Simulation summary

* RbNa2Cu3P2 (R-3m): HSE06 volume 20.8 Å³ per atom
* Rh$_5$Al$_3$ (Cmmm, orthorhombic), (010)-plane biaxial strain: +1%: CHGNet 0.3.0 (machine-learned potential) volume 14.0 Å³ per atom
* Ag$_6$Pd (R-3, rhombohedral): PBEsol volume 16.3 Å³ per atom
* IrNiZn$_6$ (Pmm2, orthorhombic): r2SCAN+rVV10 volume 13.0 Å³ per atom
* CdBi$_2$ (P-3m1, trigonal): r2SCAN volume 31.4 Å³ per atom
* Co$_3$Ni$_3$Cu (Cm, monoclinic): EAM (force field) volume 11.1 Å³ per atom
* LuAl2CNO (R-3m): r2SCAN volume 11.8 Å³ per atom
* Ca$_3$HgO (Pm-3m, cubic): HSE06 volume 22.8 Å³ per atom
* RhCo$_2$Ir$_2$Al$_5$ (P4/mmm, tetragonal): optB88-vdW volume 12.9 Å³ per atom
* CoPt7 (I4/mmm), +0.8% biaxial strain in the (001) plane: PBEsol volume 14.6 Å³ per atom
* BaLaPSe (R3m, rhombohedral): r2SCAN volume 32.1 Å³ per atom
* Hf$_3$CN$_2$ (C2/m, monoclinic), C2/m ordering, 50% unlike pairs: r2SCAN volume 11.8 Å³ per atom
* NaAs$_3$O$_4$I$_2$ (Amm2, orthorhombic), under 8 GPa pressure: r2SCAN volume 15.6 Å³ per atom
* CrV$_2$ZnN (P4/mmm, tetragonal): r2SCAN (remark: doubtful) volume 12.3 Å³ per atom
* La$_4$PdAg$_3$ (Pmm2, orthorhombic), (001)-plane biaxial strain: -1.5%: HISS+SOC volume 28.4 Å³ per atom
* Fe3Mn (P2/m): rev-vdW-DF2 volume 10.9 Å³ per atom
* Na$_2$LiSbSe$_4$ (I-4, tetragonal): PBEsol (remark: doubtful: it relaxed to a cell whose proportions differ from the given one's by over 8%) volume 26.6 Å³ per atom
* HgZnSeTe (Pmn21): Stillinger-Weber (force field) volume 27.8 Å³ per atom
* PtBaTl2O4 (I-4m2, No. 119): OFR2 volume 17.2 Å³ per atom
* BaFeSeO6 (C2, #5), spins parallel: PBEsol volume 13.4 Å³ per atom
* cadmium hafnate (CdHfO$_3$) (R-3, rhombohedral): PBEsol volume 13.0 Å³ per atom
* Pb$_2$Ti$_4$O$_9$F$_2$ (C2/m, monoclinic), (010)-plane biaxial strain: -1%: PBEsol volume 12.2 Å³ per atom
* NbWTe4 (Cmm2, No. 35): r2SCAN+rVV10 volume 26.8 Å³ per atom
* Ru2CuAl6 (C2/c): r2SCAN+D3(BJ) volume 16.2 Å³ per atom
* Ti$_3$AlN (Pm-3m, cubic), +3.6% uniaxial strain parallel to [001]: MACE-MPA-0 (machine-learned potential) volume 14.3 Å³ per atom
* C$_4$H$_6$O$_2$S$_2$ (P-1, triclinic): HSE06+D3 volume 10.9 Å³ per atom [experiment: volume = 10.92 Å³/atom (153 K, diffraction)]
* V$_3$Fe (Pm-3n, cubic): PET-OMat-S (machine-learned potential) volume 12.5 Å³ per atom
* PbMoF$_6$ (R-3, rhombohedral): PBEsol (remark: doubtful: two programs disagree under PBEsol) volume 17.6 Å³ per atom
* Zn$_2$PbSe$_4$ (I-42m, tetragonal): MS1 volume 27.0 Å³ per atom
* monoclinic copper germanium sulfide (Cc, monoclinic): HSE06 volume 18.6 Å³ per atom
* Pb$_4$CdS$_3$Se$_2$ (R3m, rhombohedral), (11-20)-plane biaxial strain: +0.75%: SevenNet-l3i5 (machine-learned potential) volume 27.1 Å³ per atom
* Ti2Mn2Ir2AlGe (P-4m2): PET-OMat-S (machine-learned potential) volume 13.6 Å³ per atom